When In substituting for Ge in Sn2GeSi2 (space group P-1) (1 in 6) is calculated with r2SCAN, the lattice constant a is 4.171 Å, the lattice constant b is 6.015 Å, the lattice constant c is 11.11 Å, the mean distance from the doped site to its 4 nearest neighbours is 2.677 Å and the change in volume per atom is 1.326 %.

We ran PBEsol on Ti substituting for Y in YCu2Zn3 (space group P6/mmm) (1 in 6) and found that its lattice constant a is 5.034 Å, its lattice constant c is 4.119 Å, its mean distance from the doped site to its 18 nearest neighbours is 3.081 Å and its change in volume per atom is -1.713 %.

We ran r2SCAN on Sn_Ge in Pd7Ge (space group Fm-3m, No. 225) (1/4 substitution) and found that its lattice constant a is 7.837 Å, its mean distance from the doped site to its 12 nearest neighbours is 2.810 Å and its change in volume per atom is 1.036 %.

When a (010)-oriented film of Sr3Al2Ge2 (film thickness ~7 Å) is calculated with PBEsol, the lattice constant a is 4.205 Å, the lattice constant b is 19.14 Å, the mean distance to the nearest neighbour is 2.829 Å and the height between the outermost atoms is 5.325 Å.

We ran PBEsol on PtNi3 (space group P6_3/mmc, No. 194) and found that its lattice constant a is 5.097 Å and its lattice constant c is 4.151 Å.

We ran r2SCAN on Ti substituting for Zr in ZrPtPd2 (space group P4/mmm) (1 in 8) and found that its lattice constant a is 3.971 Å, its lattice constant c is 4.039 Å, its mean distance from the doped site to its 12 nearest neighbours is 2.793 Å and its change in volume per atom is -0.921 %.

We ran r2SCAN on C_N (next to 4 Al and 2 Ga) in Ga2Al5N7 (space group C2/m, No. 12) (1/21 substitution) and found that its lattice constant a is 9.195 Å, its lattice constant b is 4.105 Å, its lattice constant c is 6.481 Å, its mean distance from the doped site to its 6 nearest neighbours is 2.065 Å and its change in volume per atom is 0.865 %.

We ran r²SCAN+D3(BJ) on Au4FBr3 (space group Cmm2) and found that its lattice constant a is 5.839 Å, its lattice constant b is 6.021 Å and its lattice constant c is 11.14 Å.

We ran r2SCAN on Fe_Cd in chalcopyrite CdSnAs2 (1/8 substitution) and found that its lattice constant a is 6.119 Å, its lattice constant c is 11.94 Å, its mean distance from the doped site to its 4 nearest neighbours is 2.476 Å and its change in volume per atom is -1.585 %.

We ran r2SCAN on C substituting for S in Hf2S (space group P63/mmc) (1 in 8) and found that its lattice constant a is 3.365 Å, its lattice constant c is 11.60 Å, its mean distance from the doped site to its 6 nearest neighbours is 2.437 Å and its change in volume per atom is -1.605 %.

We ran r2SCAN on In8P5Sb3 (space group Pm, No. 6) and found that its lattice constant a is 8.724 Å, its lattice constant b is 4.343 Å and its lattice constant c is 12.30 Å.

When Li_Pd in YPt5Pd2 (space group Pbam, No. 55) (1/8 substitution) is calculated with r2SCAN, the lattice constant a is 5.645 Å, the lattice constant b is 11.48 Å, the lattice constant c is 3.989 Å, the mean distance from the doped site to its 12 nearest neighbours is 2.827 Å and the change in volume per atom is -0.354 %.

We ran r2SCAN on trirutile Fe2TeO6 and found that its lattice constant a is 4.627 Å and its lattice constant c is 9.094 Å. In experiments on Fe2TeO6 (P42/mnm), a = 4.601, c = 9.081 Å (powder, diffraction).

When La2RuZn3 (space group R-3m, No. 166) is calculated with r2SCAN, the lattice constant a is 5.416 Å and the lattice constant c is 14.03 Å.

We ran r2SCAN on Sr5Al5Sn (space group P-6m2, No. 187) and found that its lattice constant a is 5.831 Å and its lattice constant c is 10.80 Å.

When C_O in ZrSiO4 (space group I4_1/amd, No. 141) (1/24 substitution) is calculated with HSE06, the lattice constant a is 6.638 Å, the lattice constant c is 6.008 Å, the mean distance from the doped site to its nearest neighbour is 1.781 Å and the change in volume per atom is 1.318 %.

We ran r2SCAN on Zr3NbC2N2 (space group P-6m2) and found that its lattice constant a is 3.193 Å and its lattice constant c is 10.93 Å.

When B_C (next to 3 Ta and 3 V) in Ta3V2C5 (space group C2/m, No. 12) (1/15 substitution) is calculated with r2SCAN, the lattice constant a is 10.25 Å, the lattice constant b is 3.087 Å, the lattice constant c is 7.570 Å, the mean distance from the doped site to its 6 nearest neighbours is 2.191 Å and the change in volume per atom is 0.361 %.

When Y2ScRh3 (space group P4/mmm, No. 123) is calculated with r2SCAN, the lattice constant a is 3.343 Å, the lattice constant c is 10.11 Å, the density is 7.812 g/cm³, the mean distance to the nearest neighbour is 2.876 Å and the shortest distance between two atoms is 2.819 Å.

When Al2Cu (space group P2_1/m, No. 11) is calculated with r2SCAN, the lattice constant a is 4.598 Å, the lattice constant b is 2.782 Å, the lattice constant c is 6.655 Å, the density is 4.585 g/cm³, the mean distance to the nearest neighbour is 2.595 Å and the β of the conventional cell is 90.50 °. As measured, Al2Cu (C16, I4/mcm) has a density of 4.357 g/cm³.

We ran r2SCAN on HfTi4NbN6 (space group P4mm, No. 99) and found that its lattice constant a is 3.063 Å and its lattice constant c is 12.97 Å.

When Cd_Sc in ScMnAsO (space group P4/nmm, No. 129) (1/8 substitution) is calculated with PBEsol, the lattice constant a is 3.713 Å, the lattice constant c is 8.101 Å, the mean distance from the doped site to its 4 nearest neighbours is 2.419 Å and the change in volume per atom is 2.104 %.

When Se_Bi in Sr2ZnNBi (space group P2_1/m, No. 11) (1/6 substitution) is calculated with r2SCAN, the lattice constant a is 7.142 Å, the lattice constant b is 4.200 Å, the lattice constant c is 8.966 Å, the mean distance from the doped site to its 2 nearest neighbours is 2.566 Å and the change in volume per atom is -1.730 %.

We ran r2SCAN on AlNbO4 (space group P2/c) and found that its lattice constant a is 4.541 Å, its lattice constant b is 5.450 Å and its lattice constant c is 4.867 Å.